Compound; Space group; experiment; Method; Remark; Result
Mn2SiO5; Pnnm; -; HSE06; -; computed band gap 2.87 eV
Ag1 Au2 In1 Y3 Zn2; #38; -; r2SCAN; -; "rigidity modulus 32.1 GPa; E 85.9 GPa; ν 0.34; density 8.75 g/cm^3; hydrostatic bulk modulus 88.3 GPa; Ranganathan–Ostoja-Starzewski anisotropy index 1.3"
S2 Y1; #12; -; HSE06; -; "computed minimum direct energy gap 3.13 eV; computed fundamental gap including spin–orbit effects 2.86 eV"
CaRh2CuB; P4/mmm; -; r2SCAN; metallic, and in good metals electrons carry most of the heat; "K/μ 2.45; longitudinal elastic wave velocity (v_l) 5.54 km/s; transverse sound velocity 2.85 km/s; mean sound speed 3.19 km/s; T_D 392 K; minimum lattice thermal conductivity 1.1 W/(m K)"
SiO2; P21/c; SiO2 (P3221): volume = 12.56 Å³/atom (298 K, diffraction); r2SCAN; -; cell volume per atom 14.1 Å³/atom
LaPdO3; Pnma; -; r2SCAN; -; "lanthanum 5d occupation number per atom 1.1; mean energy of the filled lanthanum 5d states measured from the Fermi level -4.20 eV; lanthanum 4f occupation number per atom 0.2; mean energy of the filled lanthanum 4f states measured from the Fermi level -3.12 eV; palladium 4d occupation number per atom 8.2; mean energy of the filled palladium 4d states measured from the Fermi level -3.70 eV"
Cs3Re2OCl10; I4/mmm; -; r2SCAN+rVV10; -; "shortest Re–O bond length 1.84 Å; shortest Re–Cl bond length 2.36 Å; shortest Cs–Cl bond length 3.45 Å"
Al1 In1 La3; #63; -; r2SCAN; -; density of states at the Fermi energy 0.57 per eV per atom